Simulation summary

According to DFT-PBEsol, a carbon substitutional on nitrogen (next to 4 Hf and 2 Ti) in Hf$_{2}$Ti$_{2}$VN$_{5}$ (#107) (20% C) has a lattice constant a of 3.085 Å, a lattice constant c of 21.56 Å, a mean distance from the doped site to its 6 nearest neighbours of 2.180 Å and a change in volume per atom of 1.487 %. According to SCAN, ordered Ge$_{0.1}$Si$_{0.9}$ (#8) has a calculated band gap of 0.75 eV. According to PBE+D3(BJ), a neutral selenium vacancy (site 2 of 3) in ordered WS$_{0.5}$Se$_{1.5}$ (#156) (24-atom cell, from the pure elements) has a formation energy of 3.03 eV. At the rigid-ion Morse (force field) level, alpha-quartz germanium(IV) oxide (#152) shows an elastic constant C44 of 19.76 GPa, a Poisson's ratio (Hill average) of -0.145, a longitudinal speed of sound in a polycrystal of 3.306 km/s, a transverse speed of sound in a polycrystal of 2.481 km/s and an elastic Debye temperature of 310.9 K. Measurements on it find a C44 of 38.6 GPa (single crystal, Brillouin scattering), a longitudinal speed of sound of 4.1 km/s (α-quartz, polycrystal) and a transverse speed of sound of 2.55 km/s (α-quartz, polycrystal). Measurements on GeO2 (amorphous) find a Debye temperature of 307 K (from elastic constants, sound velocities). Measurements on GeO2 (amorphous, vitreous) find a Poisson's ratio of 0.19 (77 K). According to MACE-MPA-0 (machine-learned potential), the (100) surface of AuCuSn2 (Pnnm) (10.5 Å film) has a surface energy of 0.74 J/m2. At the BLYP level, the (10-10) face of L1₁-ordered PtCu (6.3 Å film) shows a density of states within about 0.2 eV of the Fermi level of 0.798 states/eV per atom. At the DFT-PBE level, SnSi$_{5}$C$_{6}$ (#157) shows a transverse speed of sound in a polycrystal of 6.295 km/s and an elastic Debye temperature of 918.2 K. According to DFT-PBEsol, the (11-20) face of TiNi$_{3}$Al$_{2}$ (#164) (4.1 Å film) has a work function of 4.64 eV. At the DFT-PBE level, a gallium substitutional on germanium in ordered PdGe$_{0.5}$Si$_{0.5}$ (#31) (12.5% Ga) shows a density of states within about 0.4 eV of the Fermi level of 0.282 states/eV per atom. At the DFT-PBEsol level, Y2NP (R-3m) shows a lattice constant a of 3.653 Å and a lattice constant c of 18.51 Å. At the DFT-r2SCAN level, ordered W$_{0.5}$Mo$_{0.5}$N (#156) shows a volume of 11.7 Å³/atom. At the DFT-PBEsol level, CoCuSi4 (R-3m) shows a density of states within about 0.2 eV of the Fermi level of 0.275 states/eV per atom. At the HSE06@PBE level, AlPO$_{4}$ (aluminium orthophosphate) (#4) shows a calculated band gap of 7.21 eV. As measured, AlPO4 (phase not stated) has an optical gap of 8.1 eV. At the DFT-PBEsol level, InBiGaAlSb$_{4}$ (#82) shows a lattice constant a of 6.384 Å, a lattice constant c of 13.19 Å, a density of 5.606 g/cm³, a mean distance to the nearest neighbour of 2.740 Å and a shortest distance between two atoms of 2.679 Å. At the MS2 level, the (11-20) surface of Pb2SSe (R-3m) (4.3 Å film) (remark: doubtful: it includes the strain energy of another functional's geometry) shows a surface energy of 0.26 J/m2. According to MACE-MPA-0 (machine-learned potential), BaSc$_{2}$ZrO$_{6}$ (#26) has a formation energy of -3.39 eV/atom. At the PBE+D3 level, the (001) surface of rock-salt InN (Fm-3m) (4.7 Å film) shows a calculated band gap of 0.00 eV. In the lab, bulk InN (wurtzite, P63mc) shows a band gap of 0.69 eV (0 K). According to DFT-PBE, Nb2Mn (P-3m1) has a lowest optical phonon at the zone centre (negative if imaginary) of 194.7 cm⁻¹. According to DFT-PBEsol, a neutral Sc-on-In antisite in ScInAl2N4 (I-4) (32-atom cell, from the pure elements) has a formation energy of -3.14 eV. At the DFT (LDA) level, the (11-20) face of Sn$_{2}$GePb (#156) (6.7 Å film) (remark: doubtful: it includes the strain energy of another functional's geometry) shows a surface energy of 0.57 J/m2. According to PBE+D3(BJ), ordered In$_{0.5}$Ga$_{0.5}$S (#160) has an electron effective mass of 0.16 m_e. According to MACE-MPA-0 (machine-learned potential), a platinum substitutional on cobalt in fluorite-type cobalt disilicide (1 in 8) has a substitution energy of 0.26 eV. According to DFT-r2SCAN, a neutral nitrogen self-interstitial in MgHf$_{2}$N$_{3}$I (#123) (28-atom cell, from the pure elements) has a formation energy of 1.88 eV. At the rev-vdW-DF2 level, an aluminum substitutional on molybdenum (site 2 of 4) in ordered MoS$_{0.25}$Se$_{1.75}$ (#156) (1 in 12) shows a net spin moment of the cell of 0.902 μB and a largest spin moment on one atom of 0.227 μB. At the PET-MAD-S 1.6 (machine-learned potential) level, the (001) surface of YGaO3 (C2/m) (18.1 Å film) shows a surface energy of 1.69 J/m2. According to DFT-PBE, ordered In$_{0.5}$Ga$_{1.5}$O$_{3}$ (#146) has a density of 6.436 g/cm³, a mean distance to the nearest neighbour of 1.978 Å, a lattice constant a of 5.197 Å, a lattice constant c of 13.90 Å, a mean distance from In to its 6 nearest neighbours of 2.201 Å and a mean distance from Ga to its 6 nearest neighbours of 2.044 Å. According to DFT-PBEsol, a neutral tin vacancy in HfSnO$_{4}$ (#65) (under +3% of biaxial strain in the (001) plane ({001} on the underlying tetragonal axes), 24-atom cell) has a mean outward shift of the defect site's first shell of neighbours of 0.222 Å and a largest shift of a host atom of 0.525 Å. According to DFT-r2SCAN, PbCdSnTe$_{3}$ (#156) has a calculated band gap of 0.00 eV. At the PBE+D3(BJ) level, Ga$_{4}$Te$_{2}$SeS (#156) shows a formation energy of -0.42 eV/atom. At the MS2 level, O substituting for H (2-fold site) in K2MgH4 (I4/mmm) (under +3.6% of biaxial strain in the (001) plane, 2.78% O) (remark: doubtful: the moment doesn't fit the electron count, so bands are partly filled on this k-mesh) shows a net spin moment of the cell of 0.878 μB and a largest spin moment on one atom of 0.374 μB. According to DFT-PBEsol, delafossite copper indium oxide has a calculated band gap of 0.36 eV. At the DFT (LDA) level, a neutral gallium vacancy in SrGa$_{2}$H$_{2}$ (#164) (40-atom cell, from the pure elements) (remark: doubtful: it includes the strain energy of another functional's geometry) shows a formation energy of 2.23 eV.